{"compound": "SrMgCoN2", "space_group": "C2/m", "method": "HSE06", "calculated E_g (direct) [eV]": 1.93}
{"compound": "Be2Ge2AsP3", "space_group": "C2", "system": "element: Be, hole: whole", "method": "r²SCAN, with a whole hole", "first inflection point of the Be K-edge with a full core hole [eV]": 113.3, "full-core-hole first-peak position in Be 1s XAS [eV]": 115.7, "full-core-hole (FCH) Be 1s photoabsorption cross section at the lowest-energy peak [Mb]": 5.640, "energy of the strongest Be K-edge peak (full core hole) [eV]": 115.7}
{"compound": "HfCu2", "space_group": "P6/mmm", "method": "r2SCAN", "magnetic moment per atom [μB per atom]": 0.00}
{"compound": "Ca2WO5", "space_group": "P2_1/c, No. 14", "method": "r²SCAN+rVV10", "magnetic moment per atom [μB per atom]": 0.00}
{"compound": "Ca2Al2O5", "space_group": "Ima2", "method": "HSE06", "calculated E_g [eV]": 5.32}
{"compound": "BaLaF5", "space_group": "C2/c, No. 15", "method": "DD-RSH-CAM with spin-orbit coupling", "offset of the lowest direct gap above the band gap calculated with DD-RSH-CAM [eV]": 0.04}
{"compound": "NaPTeO5", "space_group": "P-1, No. 2", "method": "HSE06", "calculated E_g (direct) [eV]": 5.19, "observed": "band gap = 3.83 eV (powder, 298 K, UV-vis-NIR diffuse reflectance)"}
{"compound": "AlZr3N2", "space_group": "P6_3/mmc, No. 194", "method": "r2SCAN", "bulk modulus K [GPa]": 177}
{"compound": "Cs2Rh2Sn", "space_group": "R-3m, No. 166", "method": "r²SCAN+rVV10", "density [g/cm³]": 4.84, "cohesive energy (E_coh) [eV/atom]": 3.41, "DOS at the Fermi level [per eV per atom]": 0.756}
{"compound": "kyanite (Al2SiO5)", "space_group": "P-1", "system": "(001) surface", "method": "r²SCAN+rVV10", "VBM depth below vacuum [eV]": 7.46}
{"compound": "CaLaMgTaO6", "space_group": "Pc, No. 7", "method": "r²SCANh", "magnetic moment per atom [μB per atom]": 0.00}
{"compound": "(2 1 0) pyrite CuS2 surface", "method": "r2SCAN", "E_surf [J m-2]": 0.43}
{"compound": "GaGeI", "space_group": "Cmcm", "system": "(010) surface", "method": "r²SCAN+rVV10", "VBM depth below vacuum [eV]": 4.37}
{"compound": "CaRhAs2", "space_group": "Pnma, No. 62", "method": "r2SCAN", "magnetic moment per atom [μB per atom]": 0.00}
{"compound": "Zn9Mn3(PO4)8", "space_group": "P-1, No. 2", "method": "r2SCAN", "first peak position above the first inflection point [eV]": 1.3}
{"compound": "CCTO (CaCu3Ti4O12)", "method": "r²SCAN+U", "magnetic moment per atom [μB per atom]": 0.00}
{"compound": "YPdF6", "space_group": "P-1, No. 2", "system": "wavelength: 193", "method": "HSE06", "refractive index n at 193 nm from the HSE06 band structure": 1.78, "birefringence at 193 nm from the HSE06 band structure": 0.920}
{"compound": "Sr2GaNbO6", "space_group": "I4/m, No. 87", "method": "r²SCAN+U with the gap of HSE06, with independent particles", "extinction coefficient k of the film at 193 nm": 1.23, "refractive index n of the film at 193 nm": 2.16}
{"compound": "YCuIn", "space_group": "P-62m, No. 189", "method": "r²SCAN+rVV10", "bulk modulus K [GPa]": 86}
{"compound": "Ba2YTaO6", "space_group": "Fm-3m", "system": "(311) surface", "method": "r2SCAN", "E_surf [J m-2]": 1.38}
{"compound": "CdAs2", "space_group": "Pna21", "method": "HSE06", "calculated E_g (direct) [eV]": 1.66}
{"compound": "Cu2ZrTe3", "space_group": "C2/m", "system": "(100) surface", "method": "PBEsol", "E_surf [J m-2]": 0.31}
{"compound": "chalcopyrite BeGeAs2", "method": "Boltzmann equation in the hybrid HSE06", "relative weight of the Wigner coherence term in κ_lat at 300 K (BTE with the HSE06 hybrid functional) [%]": 0.29, "HSE06 Boltzmann-transport lattice thermal conductivity anisotropy (highest/lowest direction) at 300 K": 1.02, "phonon thermal conductivity κ_ph in the direction where it is lowest, from the Boltzmann equation with HSE06 at 300 K [W/(m·K)]": 49.99, "average phonon broadening relative to mode frequency at 300 K from the BTE with the HSE06 hybrid functional [%]": 0.23, "average lattice thermal conductivity at 300 K (HSE06) [W/(m·K)]": 50.65}
{"compound": "YBi3O6", "space_group": "R-3, No. 148", "method": "HSE06, with r²SCAN's spin-orbit correction", "calculated bandgap of the photodiode absorber [eV]": 3.25}
{"compound": "ordered Mg0.2Cd0.8Te", "space_group": "I-4, No. 82", "method": "r²SCAN+rVV10", "shear modulus of elasticity [GPa]": 13, "Young modulus [GPa]": 36}
{"compound": "alpha-quartz-type GaAsO4", "space_group": "P3_121, No. 152", "system": "oxygen vacancy defect", "method": "r²SCAN, against HSE06's band edges", "E_C − E_D [eV]": 2.95, "depth of the defect's deepest level from the nearer band edge [eV]": 2.46}
{"compound": "Ca5(PO4)3F", "space_group": "P63/m", "method": "r2SCAN", "density [g/cm³]": 3.21, "decomposition energy (negative if stable) [meV atom⁻¹]": -40, "cohesive energy (E_coh) [eV/atom]": 5.90, "observed": "density = 3.18 g/cm³ (fluorapatite)"}
{"compound": "(1 1 1) Ag4(SO4)Te surface", "space_group": "P2_13, No. 198", "method": "r2SCAN", "remark": "may be polar", "E_surf [J m-2]": 0.50}
{"compound": "LaAsO4", "space_group": "I4_1/a, No. 88", "method": "HSE06", "BTE-calculated a-axis lattice thermal conductivity κ_L at T = 300 K at the HSE06 level [W/(m·K)]": 6.48, "κ_L along b at 300 K (BTE, HSE06) [W/(m·K)]": 6.48, "c-axis lattice thermal conductivity at 300 K from the Boltzmann transport equation with HSE06 [W/(m·K)]": 4.53, "thermal-conductivity-weighted median phonon mean free path at 300 K from HSE06 BTE calculations [nm]": 24.7, "average lattice thermal conductivity without isotope scattering at 300 K from the Boltzmann transport equation using HSE06 [W/(m·K)]": 5.83, "four-phonon scattering rate normalized to the total rate for heat-carrying phonons at 300 K (BTE at the HSE06 level) [%]": 3.6}
{"compound": "TiNb2C3", "space_group": "P-3m1, No. 164", "method": "PBEsol", "ρ(300 K) for 8 nm × 8 nm wire [μΩ-cm]": 29.6}
{"compound": "LuMnSi", "space_group": "Pnma, No. 62", "method": "r2SCAN", "maximum magnetic moment on an individual atom [μ_B]": 3.49, "volume magnetization μ_0M [T]": 0.00, "magnitude of the spin polarization at the Fermi level [%]": 0.00, "ferromagnetic stabilization energy relative to the lowest competing magnetic order [meV per magnetic atom]": -123, "observed": "ordered moment = 2.18 μB (for Mn, at 2 K, by neutron diffraction)"}
{"compound": "Mg2Ge2As3P", "space_group": "C2", "method": "r2SCAN", "clamped-ion dielectric permittivity ε(∞)": 9.58, "frequency of the lowest Γ-point optical mode [1/cm]": 83, "maximum zone-center phonon frequency with LO-TO splitting [1/cm]": 381, "largest eigenvalue of the static dielectric tensor": 12.12}